DFT results

| crystal | space group | case | functional | remark | calculated band gap [eV] | experiment |
|---|---|---|---|---|---|---|
| orthorhombic Ti4Si2PbGe | Pmmm | (2,2) superlattice | LDA | - | 0.00 | - |
| Zn2SSe | P3m1 | - | rev-vdW-DF2 | - | 1.41 | - |
| trigonal Pd3CoSeSTe2 | P3m1 | (1,1) superlattice | PBE | - | 0.00 | - |
| monoclinic CuNiInSb | P21 | (2,2) superlattice | LDA | - | 0.00 | - |
| MoSe2 (molybdenum diselenide) | - | ultrathin sheet | HSE06@PBE | - | 2.02 | - |
| orthorhombic Cs2SnGeI4Br2 | Pmmm | (2,2) superlattice | HSE06@PBE | - | 1.63 | - |
| Ga2TeSe | - | ultrathin sheet, 2L, θ = 180°, Te-over-hollow registry | HSE06@PBE | - | 1.64 | - |
| tetragonal Sr2MgZnF8 | P4/mmm | (1,1) superlattice | WC | - | 4.40 | - |
| orthorhombic TiHfS4 | Cmmm | - | PBE | - | 0.00 | - |
| hexagonal MoTaSe2S2 | P-6m2 | (2,2) superlattice | PBE+D3(BJ) | - | 0.00 | - |
| InGaSe2 | - | ultrathin sheet, bilayer, 180° twist, Se on top of Se | HSEsol | - | 1.97 | - |
| InNb3 | Pm-3n | - | PBEsol | - | 0.00 | band gap = 0 eV (a metal, no gap) |
| tetragonal TiTaRu2 | P4/mmm | - | rSCAN | - | 0.00 | - |
| InSe (indium monoselenide) | - | ultrathin sheet | LDA | - | 1.45 | - |
| Mg3SbAs | P2/c | 2 + 2 superlattice | PBEsol | - | 0.44 | - |
| hexagonal sodium phosphide | - | - | HSE06+D3(BJ) | - | 1.13 | - |
| Li2TaNbN2Cl2 | P-6m2 | 1 + 1 superlattice | PW91 | - | 0.00 | - |
| orthorhombic Ge2N2O | Cmc21 | - | PBEsol | - | 2.42 | - |
| CdCl2 (cadmium chloride) | - | ultrathin sheet, two monolayers in the same orientation, chlorine above chlorine | HSE06@PBE | - | 5.15 | - |
| WMoS4 | P-6m2 | - | PBE0 | - | 2.19 | WMoS4 (alloy, P63/mmc): band gap = 1.4 eV (photoluminescence at ambient conditions) |
| ScSbTe3 | - | ultrathin sheet, bilayer, one layer rotated by 180°, Te directly above Sb | HSE06 | doubtful: the step to a band edge, which was taken from another method's bands, may not hold here | 0.28 | - |